Simulation summary

r²SCAN+D3(BJ) run on ordered InAl0.5Ga0.5O3 in Cm finished: onset energy of strong light absorption (abs. coeff. 10/μm) = 4.103 eV, optical reflectance for 589 nm light = 10.19 %, optical constant n at 589 nm = 1.938, extinction coefficient k at 589 nm = 0.000, optical constant n at 193 nm = 2.085, extinction coefficient k at 193 nm = 0.454
evGW0@r²SCAN run on Sr3TaNbO8 in R3m finished: onset energy of strong light absorption (abs. coeff. 10/μm) = 6.857 eV, optical reflectance for 589 nm light = 9.233 %, optical constant n at 589 nm = 1.873, extinction coefficient k at 589 nm = 0.000, optical constant n at 193 nm = 2.404, extinction coefficient k at 193 nm = 0.015
LAK run on ordered Sn0.75Si0.25STe in P1 finished: onset energy of strong light absorption (abs. coeff. 10/μm) = 2.226 eV, optical reflectance for 589 nm light = 27.70 %, optical constant n at 589 nm = 3.167, extinction coefficient k at 589 nm = 0.397, optical constant n at 193 nm = 1.933, extinction coefficient k at 193 nm = 1.873
PBEsol run on ScNbO4 in Pnc2 finished: onset energy of strong light absorption (abs. coeff. 10/μm) = 3.732 eV, optical reflectance for 589 nm light = 19.17 %, optical constant n at 589 nm = 2.557, extinction coefficient k at 589 nm = 0.000, optical constant n at 193 nm = 1.828, extinction coefficient k at 193 nm = 1.608
mBJ run on ordered ZnSe0.125Te0.875 in Pmm2 finished: onset energy of strong light absorption (abs. coeff. 10/μm) = 3.277 eV, optical reflectance for 589 nm light = 22.85 %, optical constant n at 589 nm = 2.831, optical constant n at 193 nm = 1.888
GW (G₀W₀@r²SCAN) run on Li10CuAgO8 in C2/m finished: onset energy of strong light absorption (abs. coeff. 10/μm) = 3.957 eV, optical reflectance for 589 nm light = 10.68 %, optical constant n at 589 nm = 1.971, extinction coefficient k at 589 nm = 0.000, optical constant n at 193 nm = 1.762, extinction coefficient k at 193 nm = 1.042
r2SCAN run on corundum-type In2O3 in R-3c finished: onset energy of strong light absorption (abs. coeff. 10/μm) = 3.334 eV, optical reflectance for 589 nm light = 14.61 %, optical constant n at 589 nm = 2.236, extinction coefficient k at 589 nm = 0.055, optical constant n at 193 nm = 2.257, extinction coefficient k at 193 nm = 0.805 [measured: In2O3 (Ia-3): refractive index = 2.093 (at 589.3 nm, minimum-deviation prism)]
HSE06 run on ordered Sn0.5Ge0.5SeTe in P1 finished: onset energy of strong light absorption (abs. coeff. 10/μm) = 1.883 eV, optical reflectance for 589 nm light = 40.50 %, optical constant n at 589 nm = 4.279, extinction coefficient k at 589 nm = 0.947, optical constant n at 193 nm = 1.646, extinction coefficient k at 193 nm = 2.220
PBEsol run on NaSbSeS in P2/m finished: onset energy of strong light absorption (abs. coeff. 10/μm) = 1.945 eV, optical reflectance for 589 nm light = 43.96 %, optical constant n at 589 nm = 4.792, extinction coefficient k at 589 nm = 0.809, optical constant n at 193 nm = 0.750, extinction coefficient k at 193 nm = 1.501
r2SCAN run on ordered FeGe4As1.5P2.5 in P1 finished: onset energy of strong light absorption (abs. coeff. 10/μm) = 1.774 eV, optical reflectance for 589 nm light = 47.92 %, optical constant n at 589 nm = 5.278, optical constant n at 193 nm = 1.399, extinction coefficient k at 193 nm = 3.006
PBEsol run on rock-salt PbSe in Fm-3m finished: onset energy of strong light absorption (abs. coeff. 10/μm) = 1.183 eV, optical reflectance for 589 nm light = 58.19 %, optical constant n at 589 nm = 5.834, extinction coefficient k at 589 nm = 3.018, optical constant n at 193 nm = 1.072, extinction coefficient k at 193 nm = 1.338 [measured: refractive index = 4.74 (at 10420 nm)]
GW (G₀W₀@r²SCAN) run on IrRhP4 in Pc finished: onset energy of strong light absorption (abs. coeff. 10/μm) = 2.019 eV, optical reflectance for 589 nm light = 43.43 %, optical constant n at 589 nm = 4.783, extinction coefficient k at 589 nm = 0.616, optical constant n at 193 nm = 2.120, extinction coefficient k at 193 nm = 2.572
HSE06 run on Cu2ZnSiS2Te2 in Fmm2 finished: onset energy of strong light absorption (abs. coeff. 10/μm) = 2.694 eV, optical reflectance for 589 nm light = 26.46 %, optical constant n at 589 nm = 3.103, extinction coefficient k at 589 nm = 0.207, optical constant n at 193 nm = 2.355, extinction coefficient k at 193 nm = 2.100
MS2 run on bromellite (BeO) finished: onset energy of strong light absorption (abs. coeff. 10/μm) = 8.419 eV, optical reflectance for 589 nm light = 6.898 %, optical constant n at 589 nm = 1.712, extinction coefficient k at 589 nm = 0.000, optical constant n at 193 nm = 1.855, extinction coefficient k at 193 nm = 0.000 [measured: refractive index = 1.719 (bromellite (wurtzite type), at 589 nm)]
TPSSh run on KNaCdPbS4 in C2 finished: onset energy of strong light absorption (abs. coeff. 10/μm) = 2.624 eV, optical reflectance for 589 nm light = 19.92 %, optical constant n at 589 nm = 2.612, extinction coefficient k at 589 nm = 0.003, optical constant n at 193 nm = 2.055, extinction coefficient k at 193 nm = 1.253
r2SCAN run on Zn4S3Te in Cm finished: onset energy of strong light absorption (abs. coeff. 10/μm) = 3.507 eV, optical reflectance for 589 nm light = 20.88 %, optical constant n at 589 nm = 2.682, extinction coefficient k at 589 nm = 0.026, optical constant n at 193 nm = 2.317, extinction coefficient k at 193 nm = 2.493